YNbO4 [P-4m2]
functional: DFT-PBEsol
calculated band gap Eg: 1.7 eV
measured: YNbO4 (monoclinic fergusonite, C2/c): band gap = 4.55 eV (powder, UV-vis diffuse reflectance)